{"formula": "W2Mo2S5Se3", "sg": "P3m1", "case": "+3.6% biaxial strain in the (0001) plane", "xc": "PET-MAD-S 1.6+D3(BJ) (machine-learned potential)", "remark": "without LO-TO splitting", "highest zone-center phonon [cm-1]": 415}
{"formula": "orthorhombic ordered Ge₀.₅Si₀.₅O₂", "sg": "Cmmm, No. 65", "case": "+2.4% uniaxial strain along [001], other dimensions held", "xc": "PBEsol", "remark": "without LO-TO splitting", "highest zone-center phonon [cm-1]": 850}
{"formula": "trigonal RePt₃SSe₇", "sg": "P3m1, No. 156", "xc": "GFN1-xTB (tight binding)", "remark": "without LO-TO splitting", "highest zone-center phonon [cm-1]": 208}
{"formula": "LaYTaNbO8", "sg": "P2", "xc": "MACE-MPA-0 (machine-learned potential)", "remark": "without LO-TO splitting", "highest zone-center phonon [cm-1]": 756}
{"formula": "trigonal Ti₆C₅N", "sg": "P3̄m1, No. 164", "xc": "SevenNet-0 (machine-learned potential)", "remark": "without LO-TO splitting", "highest zone-center phonon [cm-1]": 702}
{"formula": "In2GaTlSb4", "sg": "Pm", "xc": "PET-OMat-S (machine-learned potential)", "remark": "without LO-TO splitting", "highest zone-center phonon [cm-1]": 184}
{"formula": "trigonal copper gallium sulfide (CuGaS₂)", "sg": "P3m1, No. 156", "xc": "PET-OMAD-S (machine-learned potential)", "remark": "without LO-TO splitting", "highest zone-center phonon [cm-1]": 381, "experiment": "CuGaS2 (chalcopyrite, I-42d): highest zone-centre phonon = 372 cm⁻¹ (Raman spectroscopy)"}
{"formula": "CdPdO2", "sg": "P4/mmm", "xc": "PBE", "remark": "without LO-TO splitting", "highest zone-center phonon [cm-1]": 563}
{"formula": "MgMn", "sg": "Pm-3m", "xc": "AM05", "remark": "not the ground state; without LO-TO splitting", "highest zone-center phonon [cm-1]": 301}
{"formula": "trigonal InGaAl₂O₆", "sg": "P3̄m1, No. 164", "xc": "MACE-MPA-0 (machine-learned potential)", "remark": "without LO-TO splitting", "highest zone-center phonon [cm-1]": 704}
{"formula": "rhombohedral LaAgO₂", "sg": "R3̄m, No. 166", "case": "-2% uniaxial strain along [0001]", "xc": "PET-OMAD-S (machine-learned potential)", "remark": "without LO-TO splitting", "highest zone-center phonon [cm-1]": 569}
{"formula": "cubic tungsten trioxide", "xc": "PET-MAD-S 1.6 (machine-learned potential)", "remark": "without LO-TO splitting", "highest zone-center phonon [cm-1]": 552}
{"formula": "tetragonal Co₂Cu", "sg": "I4/mcm, No. 140", "xc": "PET-OMat-S (machine-learned potential)", "remark": "without LO-TO splitting", "highest zone-center phonon [cm-1]": 398}
{"formula": "monoclinic CdCrMnO₄", "sg": "C2/c, No. 15", "xc": "PET-OMat-S (machine-learned potential)", "remark": "without LO-TO splitting", "highest zone-center phonon [cm-1]": 639}
{"formula": "rhombohedral gadolinium orthogallate (GdGaO₃)", "sg": "R3c, No. 161", "xc": "MACE-MPA-0 (machine-learned potential)", "remark": "without LO-TO splitting", "highest zone-center phonon [cm-1]": 664}
{"formula": "trigonal GaAl₂P₃", "sg": "P3m1, No. 156", "case": "on the lattice of GaAl2As3", "xc": "SevenNet-0+D3(BJ) (machine-learned potential)", "remark": "without LO-TO splitting", "highest zone-center phonon [cm-1]": 373}
{"formula": "YNbO4", "sg": "P-4m2", "xc": "MACE-MPA-0 (machine-learned potential)", "remark": "without LO-TO splitting", "highest zone-center phonon [cm-1]": 630, "experiment": "YNbO4 (M fergusonite (monoclinic), C2/c): highest zone-centre phonon = 815 cm⁻¹ (powder, Raman-active modes only, Raman spectroscopy)"}
{"formula": "monoclinic Sn₃Ge₄S₇", "sg": "C2/m, No. 12", "xc": "PET-OMat-S (machine-learned potential)", "remark": "without LO-TO splitting", "highest zone-center phonon [cm-1]": 236}
{"formula": "orthorhombic Ni₅Co₃Al₈", "sg": "Pmmm, No. 47", "xc": "SevenNet-l3i5 (machine-learned potential)", "remark": "without LO-TO splitting", "highest zone-center phonon [cm-1]": 330}
{"formula": "Sc2MgTl", "sg": "Fm-3m", "case": "on the lattice of Li2MgTl", "xc": "PET-OMat-S (machine-learned potential)", "remark": "without LO-TO splitting", "highest zone-center phonon [cm-1]": 301}
{"formula": "NaCl-type yttrium arsenide", "xc": "PBE", "remark": "without LO-TO splitting", "highest zone-center phonon [cm-1]": 177}
{"formula": "trigonal WMo₂", "sg": "P3̄m1, No. 164", "xc": "PBE", "remark": "without LO-TO splitting", "highest zone-center phonon [cm-1]": 233}
{"formula": "Al2SeS", "case": "sheet", "xc": "LDA", "remark": "without LO-TO splitting", "highest zone-center phonon [cm-1]": 485}
{"formula": "cubic mercury(I) oxide (Hg₂O)", "sg": "Pn3̄m, No. 224", "case": "on the lattice of Ag2O", "xc": "r²SCAN", "remark": "without LO-TO splitting", "highest zone-center phonon [cm-1]": 549}
{"formula": "FeNi3B2", "sg": "Fmm2", "xc": "PET-OMat-S (machine-learned potential)", "remark": "without LO-TO splitting", "highest zone-center phonon [cm-1]": 492}
{"formula": "Ge3Si5", "sg": "Amm2", "case": "+2% biaxial strain in the (100) plane, other dimensions held", "xc": "Tersoff (force field)", "remark": "without LO-TO splitting", "highest zone-center phonon [cm-1]": 483}
{"formula": "IrCo2CuAl2", "sg": "P-4m2", "xc": "PET-OMat-S (machine-learned potential)", "remark": "without LO-TO splitting", "highest zone-center phonon [cm-1]": 394}
{"formula": "tetragonal titanium diselenide (TiSe₂)", "sg": "P4₂/nmc, No. 137", "case": "at 8 GPa", "xc": "LDA", "remark": "without LO-TO splitting", "highest zone-center phonon [cm-1]": 277}
{"formula": "Ga2TeS", "sg": "P-6m2", "case": "-0.75% biaxial strain in the (0001) plane", "xc": "PBE+D3(BJ)", "remark": "without LO-TO splitting", "highest zone-center phonon [cm-1]": 314}
{"formula": "tetragonal Sr₂RuSnO₆", "sg": "P4/mmm, No. 123", "xc": "SevenNet-l3i5 (machine-learned potential)", "remark": "without LO-TO splitting", "highest zone-center phonon [cm-1]": 737}
{"formula": "orthorhombic YSc₂Ga₂N₅", "sg": "Imm2, No. 44", "xc": "PET-MAD-S 1.6+D3(BJ) (machine-learned potential)", "remark": "without LO-TO splitting", "highest zone-center phonon [cm-1]": 698}
{"formula": "B2 ruthenium aluminide", "case": "+2.4% uniaxial strain along [110], other dimensions held", "xc": "PET-MAD-S 1.6 (machine-learned potential)", "remark": "without LO-TO splitting", "highest zone-center phonon [cm-1]": 322}